## Mg3BiSb in P3m1
r²SCAN+rVV10 results
ΔH_f: -0.40 eV per atom

## GdTe₃ in Cmcm
r²SCAN+rVV10 results
ΔH_f: -1.09 eV per atom
observed: formation enthalpy = -385.9 kJ/mol (298 K, EMF of concentration cells against a GdTe electrode)

## Ni6ZnSn in P-6m2
r²SCAN results
ΔH_f: -0.10 eV per atom

## ordered HgSe₀.₇₅S₀.₂₅ in R3m
r²SCAN results
ΔH_f: -0.24 eV per atom

## SbSc₃Te₃ in Pm-3m
r²SCAN results
ΔH_f: -1.24 eV per atom

## Al₂Ni₃Ti in P-3m1
r²SCAN results
ΔH_f: -0.64 eV per atom

## Heusler FeRu₂Si
GGA-PBEsol results
ΔH_f: -0.35 eV per atom

## ordered CdGe₀.₅Si₀.₅P₂ in I-4
r²SCAN results
ΔH_f: -0.23 eV per atom

## Ba₃BiO₉Pb₂ in P-1
r²SCAN results
ΔH_f: -1.95 eV per atom

## GaS in R-3m
optB88-vdW results
ΔH_f: -0.70 eV per atom
observed: GaS (P63/mmc): formation enthalpy = -209.2 kJ/mol (298.15 K)

## InLi in Fd-3m
r²SCAN results
ΔH_f: -0.36 eV per atom

## LaMnO₆SbSr in Pc
r²SCAN results
ΔH_f: -2.64 eV per atom

## Ag₂GeO₃ in P2₁2₁2₁
HSE results
ΔH_f: -0.89 eV per atom

## ZnGeAsP in I212121
r²SCAN results
ΔH_f: -0.25 eV per atom

## NaCl-type LaP
r²SCAN+rVV10 results
ΔH_f: -1.82 eV per atom
observed: formation enthalpy = -72.2 kcal/mol (NaCl type)

## Al₃Ca₃O₁₄SbSi₂ in P321
r²SCAN results
ΔH_f: -3.08 eV per atom